Simulation summary

[LDA] Al4NP3 [R3m], (11-20) surface, 5.5 Å film: CBM depth below vacuum = 5.04 eV
[HSEsol] TaRu2 [I41/amd], (101) surface, 7.6 Å film: electron work function = 4.47 eV
[r2SCAN] HfZr3Sb2P2 [P3m1]: lattice parameter a = 3.833 Å, unit cell dimension c = 13.27 Å
[HSE06] CaLa3Se4 [Cmmm], neutral v(Se) (next to 1 Ca and 5 La), 32-atom cell, chemical potentials of the pure elements (remark: doubtful: it includes the strain energy of another functional's geometry): defect formation enthalpy ΔHf = 4.68 eV
[PBEsol] Tb2Co2Al(100) slab [Immm], thickness t = 6.0 Å: magnetization M = 2.47 μB per atom
[PBEsol] CaScB4 [P6/mmm]: bulk modulus B0 = 159 GPa
[HSE06] MgZn3Se3Te(11-20) slab [P3m1], thickness t = 8.2 Å: surface energy per unit area = 0.28 J/m²
[HSE06] ordered GaP0.25As0.75 [P-4m2], Te(P), 1/4 substitution: theoretical largest gap near EF = 1.312 eV, theoretical HOMO-LUMO energy gap ΔEHL = 0.000 eV [observed: GaP0.25As0.75 (alloy, F-43m): band gap = 1.72 eV (film, photoluminescence)]
[SOGGA11] Zr3TiFe4H4 [Fmm2]: magnetization M = 0.30 μB per atom
[PBEsol] ordered CdS0.25Se0.75 [C2/m], neutral v(S), 32-atom host supercell (remark: doubtful: it relaxed to a cell whose proportions differ from the given one's by over 8%): DOS near EF (about ±0.4 eV) = 0.109 states/eV per atom
[LDA] GeBi2Se4 [R-3m]: hole conductivity effective mass (directional harmonic mean) = 0.259 m_0
[r2SCAN+rVV10] orthorhombic ReNb₂TaS₈ [Imm2], neutral rhenium-on-sulfur antisite defect (site 2 of 4), supercell of 24 atoms: average outward relaxation of the first-neighbor shell around the defect = -0.013 Å, greatest distance moved by any host atom = 0.178 Å
[r2SCAN] Sc6RuGa2 [P-62m], (10-10) surface, 13.2 Å film: DOS near EF (about ±0.2 eV) = 1.187 states/eV per atom
[r2SCAN] YCoAl5 [P4/mmm]: lattice parameter a = 4.181 Å, unit cell dimension c = 6.834 Å
[PBEsol] Y5Ag [P4/mmm]: DOS near EF (about ±0.2 eV) = 1.442 states/eV per atom
[r2SCAN+rVV10] Ba3SiO5 [I4/mcm], Cr(Si), 1/4 substitution: energy of substitution = 3.45 eV
[HSEsol+SOC] OsRuP4(110) slab [P2/m], thickness t = 10.1 Å (remark: doubtful: it includes the strain energy of another functional's geometry): surface energy per unit area = 2.04 J/m²
[r2SCAN+rVV10] CrGaAl2 [I4/mmm], Co(Cr), 1/8 substitution: DOS near EF (about ±0.4 eV) = 0.269 states/eV per atom, electron spin polarization in an energy window around EF = 5.10 %, M_tot per cell = 1.165 μ_B, maximum site-projected spin moment = 2.940 μ_B
[HSE06] Ti6CoCu(100) slab [I4/mmm], thickness t = 4.2 Å: electron work function = 4.01 eV
[TM] MgCd2STe2(010) slab [Imm2], thickness t = 13.2 Å: CBM depth below vacuum = 3.90 eV
[vdW-DF2] K2MnCl4Br2 [I4/mmm] (remark: doubtful: it includes the strain energy of another functional's geometry): heat of formation = -1.60 eV/atom
[revTPSS] Ag2In2TeS3 [C2] (remark: doubtful: it includes the strain energy of another functional's geometry): heat of formation = -0.28 eV/atom
[HSE06] ScZr2Zn5 [I4/mmm], (100) surface, 11.1 Å film: DOS near EF (about ±0.2 eV) = 0.551 states/eV per atom
[GAM] InGaAl2P4 [Pmm2], Si(Ga), 1/4 substitution (remark: doubtful: it includes the strain energy of another functional's geometry): energy of substitution = 1.66 eV